DFT results

We ran DFT-PBEsol on cubic CaF2 (at 2.5 GPa) and found that its cell volume per atom is 13 Å³/atom. Experimentally, CaF2 (Fm-3m) at ambient pressure has a volume of 13.58 Å³/atom (diffraction).